First-principles data

With LDA, we obtain for the (100) facet of C54 TiGe₂ (space group Fddd) (6.2 Å film) a density of states within about 0.2 eV of the Fermi level of 0.882 states/eV per atom. Calculations on Sb substituting for W (site 2 of 2) in W2Mo2S7Se (space group Cm) (1 in 4) with MACE-MPA-0+D3(BJ) (machine-learned potential) yield a substitution energy of 4.7 eV. With PBE, we obtain for a neutral Zr-site vacancy in a sheet of TiZrHfSe₆ (36-atom cell) a work function of 5.9 eV. With PBE, we obtain for the (110) facet of AlGaNiPd (space group P4mm) (8.3 Å film) a density of states within about 0.2 eV of the Fermi level of 0.462 states/eV per atom. Calculations on IrTe2 (space group C2/m) with PBEsol yield a volume of 24 Å³/atom. Experimentally, IrTe2 (C2) has a volume of 23.77 Å³/atom (100 K, diffraction). Calculations on an atomically thin sheet of TaAlTe₄ (space group P2/m) (2 layers) with r²SCAN (remark: doubtful: the k-mesh, or the interpolation on it, may be too coarse) yield a density of states within about 0.2 eV of the Fermi level of 0.207 states/eV per atom. With HSE06@PBE, we obtain for the (100) surface of Cd2MgSe3 (space group I-4m2) (10.7 Å film) an electron affinity of 3.9 eV. Calculations on an atomically thin sheet of PbGePBr (space group Pmn2₁) (2 layers) with rev-vdW-DF2 yield an electron affinity of 4.8 eV. With PBEsol, we obtain for the (112̄0) facet of CuCoSi₄ (space group R3̄m) (7.7 Å film) a mean distance to the nearest neighbour of 2.302 Å, a distance between the film's outermost nuclei of 6.055 Å and a shortest distance between two atoms of 2.243 Å. With PBEsol, we obtain for the (001) facet of ZrS₂ (space group P2₁/c) (9.3 Å film) a computed smallest direct gap of 1.194 eV. Calculations on an atomically thin sheet of Ga₂TeSe (space group R3m) (1 layer) with r2SCAN+D3(BJ) yield a mean distance to the nearest neighbour of 2.497 Å, a height between the outermost atoms of 4.844 Å and a lattice constant a of 3.917 Å. Calculations on the (100) facet of HfZrO₄ (space group I4̄m2) (8.1 Å film) with PBE yield a computed smallest direct gap of 4.279 eV. Calculations on Cd2SSe (space group P4/mmm) with PBEsol (remark: doubtful) yield a density of states within about 0.4 eV of the Fermi level of 0.122 states/eV per atom. Calculations on SbBr₃ (space group C2/m) with PBEsol+D3(BJ) yield a computed smallest direct gap of 2.122 eV. Calculations on the (11-20) surface of TaPbS2 (space group P63/mmc) (6.6 Å film) with PBE (remark: doubtful) yield a density of states within about 0.2 eV of the Fermi level of 0.278 states/eV per atom. Calculations on the (010) facet of Sn₂CuAu (space group Imm2) (16.0 Å film) with PBE yield a work function of 4.4 eV.